| crystal | space group | system | functional | remark | result | measured |
|---|---|---|---|---|---|---|
| cubic CrIr3 | Pm-3m | vanadium replacing iridium, 1 in every 24 substituted | GGA-PBEsol | - | energy of substitution -0.3 eV | - |
| MoVS4 | - | neutral Va_{S} (next to 1 Mo and 2 V) in a sheet, pure-element reservoirs, 36-atom supercell | HSE06 | doubtful: it includes the strain energy of another functional's geometry | energy of formation 1.6 eV | - |
| rhombohedral La4AuAg2Ga | R-3m | - | GGA-PBEsol | - | compression modulus 62 GPa | - |
| tetragonal CrPd5P | P4/mmm | - | PBEsol+DMFT | - | largest paramagnetic-state d-shell local moment at long times 4.211 μ_B; highest instantaneous on-site magnetic moment of the d electrons 4.321 μ_B | - |
| cubic ordered K0.5Rb0.5UO3 | Fm-3m | - | r²SCAN | - | magnetic moment per atom 0.2 μB per atom | - |
| rhombohedral Hf2NiAl3 | R-3m | neutral Vac_{Ni}, pure-element reservoirs, 24-atom supercell | LAK | doubtful: it includes the strain energy of another functional's geometry | energy of formation 2.7 eV | - |
| monoclinic BaSr5O6(010) slab | C2/m | film 5.5 angstroms in thickness | SG4 | - | ionization potential (IP) 2.6 eV | - |
| orthorhombic Sc3Hf4Zr4(110) slab | Immm | film 7.7 angstroms in thickness | r2SCAN+SOC | - | mean density of states in a window of roughly ±0.2 eV centred on EF 1.567 states/eV per atom | - |
| half-Heusler ZrPdGe | F-43m | Pt substituting for Pd, 1 in 16 | GW (G₀W₀@PBE) | - | computed maximum gap around the Fermi energy 0.912 eV; computed HOMO-LUMO gap 0.912 eV | - |
| tetragonal Zn2OSe(110) slab | I-42d | film 7.2 angstroms in thickness | PBEsol+D3(BJ) | - | ionization potential (IP) 5.7 eV | - |
| Fe6SnSi | P4/mmm | Cu substituting for Fe (8-fold site), 1 in 24 | GGA-PBEsol | - | energy of substitution 0.6 eV | - |
| VAu | P4/nmm | neutral Au-on-V antisite, 32-atom cell | r2SCAN+rVV10 | - | mean density of states in a window of roughly ±0.4 eV centred on EF 0.950 states/eV per atom | - |
| monoclinic ordered Cd0.8Hg0.2Te0.2S0.2Se0.6 | Pm | - | r²SCAN | - | me* 0.06 m₀ | - |
| hexagonal LaAu2In(11-20) slab | P6_3/mmc | film 12.0 angstroms in thickness | HSE06 | doubtful: it includes the strain energy of another functional's geometry | specific surface energy 0.9 J/m² | - |
| vacancy-ordered double perovskite rubidium hexachlorozirconate | - | - | HSE06 | - | cell parameter a 10.38 Å; calculated density 2.820 g/cm^3; average nearest-neighbor distance 2.734 Å; closest atom–atom distance 2.466 Å | a = 10.2 Å (K2PtCl6 type (J1_1)), density = 2.94 g/cm³ (298 K) |
| monoclinic ZrSnO4(110) slab | C2/c | film 9.2 angstroms in thickness | HSE06 | - | specific surface energy 1.3 J/m² | - |
| monoclinic ordered Zr0.375Ti0.625Si | Pm | - | GGA-PBEsol | - | formation energy per atom -0.9 eV atom⁻¹ | - |
| tetragonal Cd2SnS4 | I-4 | - | GGA-PBEsol | - | directionally averaged hole effective mass (harmonic mean) 0.387 m₀ | - |
| Cs2AuBi | Cmcm | neutral Bi vacancy, 32-atom cell | GGA-PBEsol | - | average outward displacement of the defect's nearest neighbors -0.458 Å; largest displacement of a host atom 0.523 Å | - |
| hexagonal Zr2Ta3Ir(10-10) slab | P6_3/mmc | film 14.3 angstroms in thickness | GGA-PBEsol | - | mean density of states in a window of roughly ±0.2 eV centred on EF 1.011 states/eV per atom | - |
| Hf3S2SeTe3 | - | neutral S vacancy in a sheet, 36-atom cell, from the pure elements | r²SCAN | - | energy of formation 4.4 eV | - |
| trigonal Ti2Ru3Ga | P-3m1 | Ge_{Ga}, 1 in every 6 substituted | TM | - | mean density of states in a window of roughly ±0.4 eV centred on EF 0.523 states/eV per atom | - |
| tetragonal ordered Cd0.2Hg0.8Te(100) slab | I-4m2 | film 6.9 angstroms in thickness | GGA-PBEsol | - | computed bandgap 0.8 eV | bulk Cd0.2Hg0.8Te (alloy, F-43m): band gap = 0.15 eV (295 K, standard empirical value) |
| trigonal Ti2Pt3S5Se5 | P3m1 | - | r2SCAN+D3(BJ) | - | mean density of states in a window of roughly ±0.4 eV centred on EF 0.236 states/eV per atom | - |